| Crystal | Symmetry | Case | Theory | Remark | Result | measured |
|---|---|---|---|---|---|---|
| VSnSe4 | - | sheet, +1% uniaxial strain along a shortest lattice vector | LDA | - | average DOS within approximately ±0.2 eV of the Fermi level 0.435 states/eV per atom | - |
| AuSbTe$_{2}$ | No. 160 | (0001)-plane biaxial strain: -1.5% | WC | - | average DOS within approximately ±0.2 eV of the Fermi level 0.602 states/eV per atom; mean Fermi speed 8.063 10⁵ m/s | - |
| MnFePdNi$_{5}$ | No. 123 | (001)-plane biaxial strain: -2.25% | PBEsol | - | average DOS within approximately ±0.2 eV of the Fermi level 0.787 states/eV per atom; spin polarisation of the electronic states near the Fermi level -33.68 %; max. atomic spin moment m$_{s}$ 3.178 μ_B; E$_{strain}$ 10.04 meV/atom; average in-plane stress (tensile positive) -6.635 GPa | - |
| HfRuSi$_{4}$ | No. 38 | P = 4 GPa | PW91 | doubtful | average DOS within approximately ±0.2 eV of the Fermi level 0.132 states/eV per atom | - |
| Ag$_{2}$NiSn | No. 6 | - | PBE | - | average DOS within approximately ±0.2 eV of the Fermi level 0.403 states/eV per atom | - |
| MnN | Fm-3m | - | r2SCAN | not the ground state | average DOS within approximately ±0.2 eV of the Fermi level 0.456 states/eV per atom; mean Fermi speed 6.505 10⁵ m/s; spin polarisation of the electronic states near the Fermi level 15.79 %; max. atomic spin moment m$_{s}$ 3.248 μ_B | MnN (theta-MnN, tetragonally distorted NaCl type, I4/mmm): ordered moment = 3.3 μB (for Mn, 300 K, neutron powder diffraction) |
| SiC | I-4m2 | -1% biaxial strain in the (001) plane | GFN1-xTB (tight binding) | - | average DOS within approximately ±0.2 eV of the Fermi level 0.312 states/eV per atom; E$_{strain}$ 0.730 meV/atom; average in-plane stress (tensile positive) -1.296 GPa | - |
| MoSb$_{2}$ | No. 58 | keeping the CrSb$_{2}$ lattice | r2SCAN | - | average DOS within approximately ±0.2 eV of the Fermi level 0.693 states/eV per atom | - |
| BaBi$_{3}$ | No. 221 | - | PW91 | - | average DOS within approximately ±0.2 eV of the Fermi level 0.562 states/eV per atom; mean Fermi speed 8.067 10⁵ m/s | - |
| fluorite-type CoSi$_{2}$ | No. 225 | - | LDA | - | average DOS within approximately ±0.2 eV of the Fermi level 0.330 states/eV per atom; mean Fermi speed 7.675 10⁵ m/s | - |
| FeB-type TiSi | Pnma | -3.6% uniaxial strain along [010] | LDA | - | average DOS within approximately ±0.2 eV of the Fermi level 0.361 states/eV per atom | - |
| ordered Sn$_{0.25}$Ge$_{0.75}$ | No. 160 | +1% biaxial (0001) strain at constant perpendicular cell length | PBEsol | - | average DOS within approximately ±0.2 eV of the Fermi level 0.075 states/eV per atom; E$_{strain}$ 2.010 meV/atom; average in-plane stress (tensile positive) 1.381 GPa | - |
| Ge$_{4}$Si$_{3}$C | No. 8 | (001)-plane biaxial strain: -2.4% | r2SCAN | - | average DOS within approximately ±0.2 eV of the Fermi level 0.079 states/eV per atom; E$_{strain}$ 13.63 meV/atom; average in-plane stress (tensile positive) -4.954 GPa | - |
| Pt$_{4}$AgLiIn$_{2}$ | No. 123 | - | revTPSS | - | average DOS within approximately ±0.2 eV of the Fermi level 0.264 states/eV per atom | - |
| Pd$_{3}$Fe | No. 12 | keeping the Ni$_{3}$Fe lattice | LDA | - | average DOS within approximately ±0.2 eV of the Fermi level 0.974 states/eV per atom; mean Fermi speed 3.519 10⁵ m/s; spin polarisation of the electronic states near the Fermi level -17.05 %; max. atomic spin moment m$_{s}$ 2.706 μ_B | unstrained Pd3Fe (Cu3Au type, Pm-3m): ordered moment = 2.73 μB (for Fe, 300 K, neutron diffraction and magnetization) |
| TaReS$_{2}$Te$_{2}$ | No. 156 | - | LDA | - | average DOS within approximately ±0.2 eV of the Fermi level 0.815 states/eV per atom | - |
| NbWC | No. 156 | - | PBE | - | average DOS within approximately ±0.2 eV of the Fermi level 0.359 states/eV per atom; mean Fermi speed 6.323 10⁵ m/s | - |
| WO$_{2}$ | No. 136 | keeping the SnO$_{2}$ lattice | LDA | - | average DOS within approximately ±0.2 eV of the Fermi level 0.839 states/eV per atom | - |
| ZrNbMo$_{2}$ | No. 10 | - | r2SCAN | - | average DOS within approximately ±0.2 eV of the Fermi level 1.027 states/eV per atom | - |
| PtIrCu$_{2}$ | No. 160 | - | optB88-vdW | - | average DOS within approximately ±0.2 eV of the Fermi level 0.990 states/eV per atom; mean Fermi speed 3.363 10⁵ m/s | - |
| TaGe | No. 194 | - | RPBE | - | average DOS within approximately ±0.2 eV of the Fermi level 0.858 states/eV per atom; mean Fermi speed 3.840 10⁵ m/s | - |
| Pt2MnGa | Fm-3m | on the lattice of Co2MnGa | PBEsol | - | average DOS within approximately ±0.2 eV of the Fermi level 0.641 states/eV per atom; mean Fermi speed 4.236 10⁵ m/s; spin polarisation of the electronic states near the Fermi level -39.17 %; elastic stiffness c11 414.2 GPa; elastic stiffness c12 682.0 GPa; elastic stiffness c44 236.1 GPa | - |
| TiMoS$_{2}$Te$_{2}$ | No. 187 | (0001)-plane biaxial strain: -1.5% | r2SCAN+rVV10 | - | average DOS within approximately ±0.2 eV of the Fermi level 0.631 states/eV per atom; spin polarisation of the electronic states near the Fermi level 33.70 %; max. atomic spin moment m$_{s}$ 0.202 μ_B | - |
| orthorhombic RuB$_{2}$ | - | - | LDA | - | average DOS within approximately ±0.2 eV of the Fermi level 0.212 states/eV per atom | - |